formula & space group & system & functional & remark & result & measured \\
\hline
Hf$_{5}$S$_{2}$Se$_{6}$Te$_{2}$ & #156 & biaxial ε$_{∥}$ = -1.2%, (0001) plane & r2SCAN+D3(BJ) & - & calculated bandgap 0.0 eV & - \\
Sr2Sc2O5 & P4/mmm & -0.75% biaxial strain in the (100) plane & HSE & - & calculated direct gap E$_{g}$,dir 3.522 eV; energy difference ΔE with respect to the unstrained lattice 0.483 meV per atom; direction-averaged in-plane stress σ$_{ip}$ (positive for tension) -0.764 GPa & - \\
Rb$_{2}$VI$_{5}$Br & #107 & - & r²SCAN & doubtful: the gap is so narrow that the bands may be inverted & effective mass of electrons 4.09 mₑ & - \\
Co7MnNi2 & P3m1 & - & MACE-MPA-0 (machine-learned potential) & - & bulk modulus K 190 GPa & - \\
C$_{4}$H$_{4}$N$_{8}$O$_{2}$ & #14 & under an applied pressure of 1.5 GPa & r2SCAN+D3(BJ) & - & maximum first-shell bond length around carbon 1.414 Å; change in cell volume -6.759 % & - \\
alpha-boron & #166 & uniaxial strain ε = -1.6% along [11$\bar{2}$0] & HSE03 & - & calculated bandgap 1.7 eV & unstrained B (β, R-3m): band gap = 1.53 eV (direct) \\
SrAg2SiTe4 & I222 & - & HSE & - & calculated direct gap E$_{g}$,dir 0.332 eV; hole eff. mass (directional harmonic avg.) 0.256 mₑ & - \\
Al$_{3}$AsSb$_{2}$ & #8 & - & PET-MAD-S 1.6 (machine-learned potential) & - & lowest q = 0 optical phonon frequency ν$_{opt}$ (minus sign if imaginary) -34.06 cm^-1 & - \\
BaMg$_{2}$Si$_{2}$O$_{7}$ & #15 & - & r²SCAN & - & cell volume per atom 13 Å3/atom & volume = 13.19 Å³/atom (diffraction) \\
GaIn$_{3}$P$_{2}$Sb$_{2}$ & #38 & - & GGA-PBEsol & - & cell volume per atom 28 Å3/atom & - \\
BaSrP2F10 & Imm2 & on the lattice of BaSrB2F10 & HSE & - & calculated bandgap 5.6 eV & - \\
Ni$_{2}$W$_{2}$Si$_{3}$Ge & #99 & - & r²SCAN & - & unit-cell parameter a 3.042 Å; lattice constant c 11.20 Å; mass density 10.28 g/cm3; mean NN distance 2.529 Å; distance from silicon to the closest atom in its first coordination shell 2.458 Å; maximum first-shell bond length around silicon 3.042 Å & - \\